Simulation summary

zinc-blende ZnSe (F-43m) (+2% uniaxial strain along [111]) was studied in MACE-MPA-0 (machine-learned potential), where its atomic volume equals 24.0 Å³/atom. When unstrained ZnSe (F-43m) is measured, the volume is 22.76 Å³/atom (diffraction).